First-principles data

Task: estimate the mBEEF result for W substituting for Sc in ScVFe4 (F-43m) (1 in 4) (remark: doubtful: it includes the strain energy of another functional's geometry).
Answer: substitutional energy 1.77 eV

Q: What does DFT-LDA give for a neutral Cd vacancy (site 1 of 2) in CdZn2O3 (Pm) (24-atom cell) (remark: doubtful: the moment doesn't fit the electron count, so bands are partly filled on this k-mesh)?
A: The net magnetic moment of the simulation cell (spin only) is 1.8 Bohr magnetons and the highest spin magnetic moment among all atomic sites is 0.326 Bohr magnetons.

Q: What does vdW-DF-cx give for WMoRuNi (Pmmm)?
A: The density of states within about 0.4 eV of the Fermi energy is 0.663 states/eV per atom.

Q: What does HSE give for the (110) surface plane of tetragonal TaFe4Al3 intermetallic (P4/mmm, no. 123) (film thickness 6.2 Å)?
A: The calculated band gap Eg is 0.00 eV.

Q: What does WC give for hexagonal potassium hafnium hydride (K2HfH6) (P-62m, no. 189)?
A: The calculated max. energy gap near EF is 3.698 eV and the calculated HOMO-LUMO gap is 3.698 eV.

Task: estimate the r²SCAN result for trigonal Sr2Mg6Sn3 intermetallic (P31m, no. 157).
Answer: a-axis length 8.683 Å and unit cell dimension c 4.753 Å

Task: estimate the r2SCAN+D3(BJ)-ATM result for Zr4AsSeS4 (Cm) (remark: doubtful: it includes the strain energy of another functional's geometry).
Answer: E_f -1.72 eV/atom

Task: estimate the PET-OMAD-S (machine-learned potential) result for a neutral Ga vacancy (V_Ga) (9-fold site) in monoclinic Sr2ZnGa2 intermetallic (C2/m, no. 12) (30-site supercell, all Δμ = 0 relative to the elemental phases).
Answer: formation energy E_f 1.13 eV

Task: estimate the HISS result for the (0001) surface plane of hexagonal tantalum telluride (Ta3Te4) (P63/m, no. 176) (film thickness 7.1 Å) (remark: doubtful: it includes the strain energy of another functional's geometry).
Answer: surface energy γ 0.88 J/m^2

Task: estimate the BLYP result for monoclinic vanadium sulfide (V3S4) (C2/m, no. 12).
Answer: cell volume per atom 16.9 Å3/atom
When it is measured, the volume is 15.62 Å³/atom (diffraction).

Q: What does r²SCAN give for tetragonal palladium gold antimonide (Pd12Au3Sb) (P4/mmm, no. 123)?
A: The density of states within about 0.4 eV of the Fermi energy is 1.000 states/eV per atom.

Q: What does r²SCAN give for a Si dopant on a Ge site (Si_Ge) in tetragonal yttrium palladium zinc germanide (YPdZnGe2) (I-4m2, no. 119) (1 of 10 replaced)?
A: The a-axis length is 4.090 Å, the unit cell dimension c is 10.68 Å, the ⟨dNN⟩ (dopant site, 5-fold coordination) is 2.424 Å and the relative variation of the volume per atom is -0.655 %.

Q: What does r²SCAN give for a neutral Al vacancy (V_Al) (5-fold site) in tetragonal La2Zn4GaAl3 intermetallic (P-4m2, no. 115) (simulation box of 30 atoms)?
A: The density of states within about 0.4 eV of the Fermi energy is 0.375 states/eV per atom.

Task: estimate the r²SCAN result for an Al dopant on a Ga site (Al_Ga) (site 1 of 2) in monoclinic Ga2B3N5 (Cm, no. 8) (1 of 6 replaced).
Answer: a-axis length 9.177 Å, cell length b 2.776 Å, unit cell dimension c 6.938 Å, ⟨dNN⟩ (dopant site, 4-fold coordination) 1.842 Å and relative variation of the volume per atom -0.636 %

Q: What does optB86b-vdW give for monoclinic barium indium oxide (Ba2In2O5) (C2/m, no. 12)?
A: The effective mass of electrons is 0.30 m₀.

Q: What does GGA-PBEsol give for the (010) surface of Cu2HgSiS3Se (Cm) (7.8 Å film)?
A: The calculated band gap Eg is 1.26 eV.

Q: What does optB88-vdW give for a neutral Ga-on-Y antisite in Y2PtCu4Ga3 (P-4m2) (30-atom cell)?
A: The density of states within about 0.4 eV of the Fermi energy is 0.483 states/eV per atom.

Q: What does r²SCAN give for NpN (Fm-3m)?
A: The density of states within about 0.4 eV of the Fermi energy is 1.326 states/eV per atom, the DOS spin polarization near EF is 62.65 % and the highest spin magnetic moment among all atomic sites is 3.289 Bohr magnetons.
When it is measured, the ordered moment is 1.4 μB (polycrystal, for Np).

Task: estimate the PET-OMat-S (machine-learned potential) result for monoclinic Sn2Pb2SeTe3(010) (C2/m, no. 12) (film thickness 6.7 Å).
Answer: surface energy γ 0.40 J/m^2

Q: What does r2SCAN+SOC give for a Zr dopant on a Nb site (Zr_Nb) in hexagonal yttrium niobium nitride (YNbN2) (P63/mmc, no. 194) (1 of 8 replaced) (remark: doubtful: it includes the strain energy of another functional's geometry)?
A: The substitutional energy is -0.83 eV.

Q: What does r2SCAN0 give for a Nb dopant on a Ti site (Nb_Ti) in orthorhombic magnesium titanium oxide (Mg2TiO4) (Pbam, no. 55) (1 of 4 replaced) (remark: doubtful)?
A: The net magnetic moment of the simulation cell (spin only) is 0.333 Bohr magnetons and the highest spin magnetic moment among all atomic sites is 0.161 Bohr magnetons.

Q: What does HSE06+D3(BJ) give for a neutral Te-on-S antisite defect (Te_S) (site 2 of 2) in monoclinic Hf3S2Se3Te (Cm, no. 8) (27-site supercell, all Δμ = 0 relative to the elemental phases) (remark: doubtful: it includes the strain energy of another functional's geometry)?
A: The formation energy E_f is 1.24 eV.

Q: What does GGA-PBEsol give for the (010) surface of In4GaPSb4 (Cm) (6.7 Å film)?
A: The calculated band gap Eg is 0.17 eV.

Task: estimate the DFT-LDA result for the (100) surface of avogadrite (KBF4) (Pnma) (13.0 Å film).
Answer: ionization potential (IP) 8.23 eV

Task: estimate the TM result for tetragonal RuK2Cl4Br2 (I4/mmm, no. 139) (remark: doubtful: it includes the strain energy of another functional's geometry).
Answer: E_f -1.28 eV/atom

Task: estimate the r²SCAN result for BaAu2VSe4 (I222).
Answer: a-axis length 6.546 Å, cell length b 8.114 Å, unit cell dimension c 8.408 Å, theoretical density 6.678 g/cm³, mean nearest-neighbour (NN) spacing 2.514 Å and shortest interatomic distance 2.367 Å

Q: What does r²SCAN give for a Pb dopant on a Ga site (Pb_Ga) in monoclinic Ga2Cu2S3Te (C2, no. 5) (1 of 8 replaced)?
A: The substitutional energy is 1.59 eV.

Task: estimate the revTPSS result for rhombohedral calcium rhodium arsenide (Ca2Rh3As) (R-3m, no. 166).
Answer: density of states within about 0.4 eV of the Fermi energy 0.555 states/eV per atom

Q: What does HSE give for triclinic Ga2Cd2Ag2TeSe5 (P1, no. 1)?
A: The calculated band gap Eg is 1.12 eV.

Q: What does HSE give for an As dopant on a P site (As_P) in monoclinic H2MnP2O7 (C2/c, no. 15) (1 of 8 replaced) (remark: doubtful: it includes the strain energy of another functional's geometry)?
A: The substitutional energy is 3.98 eV.

Q: What does GW (G0W0 from r2SCAN) give for Ag substituting for Cu in SrCu2O2 (I41/amd) (1 in 12)?
A: The calculated max. energy gap near EF is 2.425 eV and the calculated HOMO-LUMO gap is 2.425 eV.
Experiment gives undoped SrCu2O2 (I41/amd) a band gap of 3.3 eV (298 K).

Task: estimate the r2SCAN+D3(BJ)-ATM result for a Sb dopant on a Hg site (Sb_Hg) in orthorhombic HgAg2SiS4 (Pmn21, no. 31) (1 of 4 replaced).
Answer: substitutional energy 1.17 eV